At the DFT-LDA level, the (10-10) surface of Ag2F (P-3m1) (film 10.0 angstroms in thickness) shows a surface energy of 0.92 J/m². According to GGA-PBEsol, tetragonal AuCl3Cs perovskite (I4/mmm) has a volume of 28.9 Å³ per atom. In the lab, it shows a volume of 30.49 Å³/atom (diffraction). According to MACE-MPA-0 (machine-learned potential), HfZrGe2O8 (P422) has an elastic constant C44 of 59.58 GPa, a highest zone-centre vibration of the computed cell of 744.7 cm⁻¹, a Poisson's ratio (Hill average) of 0.349, a longitudinal speed of sound in a polycrystal of 6.743 km/s, a transverse speed of sound in a polycrystal of 3.248 km/s and an elastic Debye temperature of 495.4 K. At the r2SCAN meta-GGA level, tin-site germanium in A15 SnZr3 (25% Ge doping) shows a density of states within about 0.4 eV of the Fermi level of 1.141 states/eV per atom. According to DFT-LDA, a neutral gallium antisite on the aluminum site (site 1 of 2) in Al5GaN6 (P31m) (supercell size: 36 atoms) has a calculated widest gap near the Fermi level of 3.667 eV and a calculated gap between filled and empty levels of 3.667 eV. According to GGA-PBEsol, silicon-site nickel in Ge3Ir4Si (R3) (1 of 4 replaced) has a density of states within about 0.4 eV of the Fermi level of 0.418 states/eV per atom. According to r2SCAN meta-GGA, NbO4Ru (Cmmm) has a density of states within about 0.4 eV of the Fermi level of 0.576 states/eV per atom. According to GGA-PBEsol, oxygen-site nitrogen in HgO3Pb (R-3c) (8.33% N doping) has a lattice constant a of 5.819 Å, a lattice constant c of 14.58 Å, a mean distance from the doped site to its 3 nearest neighbours of 2.224 Å and a change in volume per atom of 0.679 %. According to rev-vdW-DF2, a neutral Ge interstitial in Ge3N4 (I-43d) (28-atom cell) has a calculated gap between filled and empty levels of 0.045 eV. At the PBE+D3(BJ) level, Au (Im-3m) shows a density of states within about 0.2 eV of the Fermi level of 0.292 states/eV per atom and a mean Fermi velocity of 13.76 10⁵ m/s. According to GGA-PBE, GeMoO4 (Cmmm) (remark: not the ground state; without LO-TO splitting) has a top optical phonon of 733 cm⁻¹. At the GGA-PBE level, Cu3S2TaTe2 (Cmm2) shows a volume of 24.3 Å³ per atom.